Calculated properties

DFT (PBE) run on chromium nickel germanide (Cr6Ni16Ge7) in I-42m finished: E_f = -0.16 eV per atom
DFT (r2SCAN) run on calcium gold arsenide (CaAuAs) in P6_3/mmc finished: softest optical mode frequency at q = 0 (negative if unstable) = 21.23 1/cm
DFT (r2SCAN) run on O4Se3 in Pmmm (remark: doubtful: it includes the strain energy of another functional's geometry) finished: E_f = -0.12 eV per atom
DFT (LDA) run on cesium silver cobalt fluoride (Cs2AgCoF6) in Fm-3m finished: spin polarization ratio near the Fermi energy = -68.69 %, largest single-site spin moment (m_max) = 2.450 μB
DFT (PBEsol) run on tetragonal Ni3Ta finished: in-plane ρλ product = 12.08 10⁻¹⁶ Ω m², ρ_0λ along c = 16.27 10⁻¹⁶ Ω m²
DFT (LDA) run on α-O8P2Sr3 finished: volume per atom = 12.2 Å3/atom [experiment: volume 12.76 Å³/atom (300 K, diffraction)]
DFT (PBEsol) run on CrZrN2Cl in F222, on the lattice of VZrN2Cl (remark: doubtful) finished: density of electronic states g(E) within roughly 0.4 eV on either side of the Fermi level = 0.527 states/eV per atom
PBE+U run on Pb4Cr2O7 in Cmce finished: net magnetic moment μ = 0.00 μ_B/atom
EAM (force field) run on ZrTi5 in P-6m2, +3% uniaxial strain along [11-20] finished: volume per atom = 18.9 Å3/atom
MACE-MPA-0+D3(BJ) (machine-learned potential) run on BH8LiO7 in P-1 finished: Hill shear modulus = 15.19 GPa, VRH Young's modulus = 39.65 GPa, Poisson's ratio (Voigt–Reuss–Hill average) = 0.305
DFT (PBEsol) run on Ba2Hf2SiCl5 in Immm finished: E_f = -1.57 eV per atom
HSE06@PBE run on cesium barium bromide (CsBaBr3) in Pnma finished: calculated lowest direct band-gap energy E_dir = 5.512 eV
MS2 run on GeO4W in Cmmm (remark: doubtful: it includes the strain energy of another functional's geometry) finished: E_f = -1.79 eV per atom
DFT (PBE) run on PbB2GeO6 in R-3 finished: calculated energy band gap = 3.58 eV
PET-OMat-S (machine-learned potential) run on WRu intermetallic in P4/mmm finished: elastic stiffness c44 = 155.0 GPa, Poisson's ratio (Voigt–Reuss–Hill average) = 0.313, speed of sound (longitudinal, polycrystalline) = 5.386 km s⁻¹, v_t (polycrystal) = 2.811 km s⁻¹, Debye characteristic temperature from elastic data = 379.5 K
PET-OMAD-S (machine-learned potential) run on WTiO4 in Pmmm, +1.5% biaxial strain in the (100) plane finished: elastic strain energy = 6.223 meV/atom, average in-plane stress (tensile positive) = 6.103 GPa